Calculated properties

La2Ni2Ir (space group No. 12) by DFT-r2SCAN → net moment 0.00 μB per atom
In2W3O12 (space group No. 230) by DFT-r2SCAN → net moment 0.00 μB per atom
Hf3N4 (space group No. 12) by r²SCAN+rVV10 → bulk modulus 213 GPa [measured: Hf3N4 (I-43d): bulk modulus 227 GPa (powder, compression measurements)]
Mn2Ga2S5 (space group No. 164) by r²SCAN+rVV10 → barrier to sliding 1.62 meV/Å², barrier to sliding, at the harder gap if there are two 1.62 meV/Å²
BaPbAlTaO6 (space group No. 216) by DFT-r2SCAN → bulk modulus 186 GPa
Cu11Hg6CdSn5BTe24 (space group No. 1) by HSEsol → calculated band gap 0.49 eV
beta-alumina-type KFe11O17 by r²SCAN+U → shear modulus 47 GPa, Young's modulus 126 GPa
Ba3ZnGa (space group No. 63) by r²SCAN+rVV10 → bulk modulus 17 GPa
TaNbSb (space group No. 129) by DFT-r2SCAN → bulk modulus 48 GPa
LiNbSeS (space group No. 186) by the study of doping limits (r²SCAN+rVV10, against HSE06's band edges) → p-type doping limit above the valence-band top -1.30 eV, n-type doping limit below the conduction-band bottom 0.76 eV
Cs2GeSb2 (space group No. 15) by the study of doping limits (r²SCAN+rVV10, against HSE06's band edges) → p-type doping limit above the valence-band top -0.45 eV, n-type doping limit below the conduction-band bottom -0.41 eV
Cs4Ti3Cl10 (space group No. 64) by r²SCAN+U → volume 31.0 Å³ per atom